When ordered In0.5Al0.5Sb (P4/mmm) is calculated with HSE, the near-Fermi-level density of states (DOS, window half-width ≈ 0.2 eV) is 0.493 states/eV per atom.

When PoCl (C2/m) is calculated with r2SCAN+D3(BJ)-ATM, the mean atomic volume is 31.2 A^3/atom.

We ran PET-OMat-S (machine-learned potential) on Re5V3 (P4/mmm) and found that its ΔEf is -0.22 eV/atom.

We ran DD-PBE0 on ordered Cs0.25K0.25Rb0.5LiTe (I4mm) (under biaxial strain of +0.75% in the (001) plane) and found that its calculated minimum direct energy gap is 3.720 eV.

When Al3RuMn2 (P4/mmm) is calculated with GGA-PBEsol, the near-Fermi-level density of states (DOS, window half-width ≈ 0.4 eV) is 0.752 states/eV per atom, the spin polarization around the Fermi energy is -56.17 % and the maximum site-projected spin moment is 2.035 μ_B.

When ordered Sc2Hf0.5Ti0.5In3 (I4/mmm) (under biaxial strain of +1.5% in the (001) plane) is calculated with GGA-PBEsol (remark: doubtful: two programs disagree under PBEsol), the near-Fermi-level density of states (DOS, window half-width ≈ 0.4 eV) is 0.788 states/eV per atom.

When Sc3LuC2F4 (Cm) is calculated with SevenNet-l3i5+D3(BJ) (machine-learned potential), the mean atomic volume is 13.1 A^3/atom.

When In6PAs4Sb (Pmm2) is calculated with DFT-LDA, the calculated energy band gap is 0.00 eV.

We ran PET-MAD-S 1.6 (machine-learned potential) on Zn4AuZr (P6/mmm) and found that its ΔEf is -0.33 eV/atom.

We ran PET-OMAD-S (machine-learned potential) on Sc2AlGaN4 (C2/m) and found that its mean atomic volume is 10.0 A^3/atom.

When GaMn4C (I422) is calculated with WC (remark: not the ground state; doubtful), the near-Fermi-level density of states (DOS, window half-width ≈ 0.2 eV) is 1.022 states/eV per atom.

We ran HSE12s on BaAsO3 (Fm-3m) and found that its calculated energy band gap is 1.39 eV.

When HfCu2 (P6/mmm) is calculated with DFT-LDA, the lowest zone-center optical phonon frequency (negative if imaginary) is 115.7 cm^-1.

We ran r²SCAN on AuNi4Lu (F-43m) and found that its near-Fermi-level density of states (DOS, window half-width ≈ 0.2 eV) is 0.962 states/eV per atom.

When InTe (Pnnm) is calculated with PET-OMAD-S (machine-learned potential), the mean atomic volume is 29.0 A^3/atom. In the lab, InTe (Fm-3m) shows a volume of 29.22 Å³/atom (diffraction).

We ran GGA-PBEsol on Cd3Zn2Se4Te (Cm) and found that its electron effective mass m* is 0.06 m_e.

When SrMgS2O8 (R-3) is calculated with GGA-PBEsol (remark: doubtful), the direction-averaged hole mass mh (harmonic mean) is 3.034 m_e.

When wurtzite MgSe is calculated with PBEsol+D3, the calculated minimum direct energy gap is 2.665 eV. When MgSe (zinc blende, F-43m) is measured, the band gap is 4.05 eV (300 K).

We ran r²SCAN on ordered Mg0.8Hg0.2S (R3m) and found that its calculated minimum direct energy gap is 1.719 eV.

We ran SOGGA11 on AlCaPO (P6_3mc) and found that its ΔEf is -1.84 eV/atom.

When Cu4PdSb (F-43m) (strained +1.12% in shear between [001] and [110]) is calculated with PET-OMAD-S (machine-learned potential), the E_strained − E_unstrained is 0.182 meV atom⁻¹ and the τ_shear is 0.414 GPa.

When PbOsTaLi (F-43m) is calculated with WC, the calculated energy band gap is 0.67 eV.

We ran GGA-PBEsol on LaNiSiN (P4/nmm) and found that its mean atomic volume is 14.9 A^3/atom.

We ran SOGGA on BiNa2Cs (Fm-3m) (remark: without LO-TO splitting) and found that its top zone-centre optical mode is 121 cm^-1.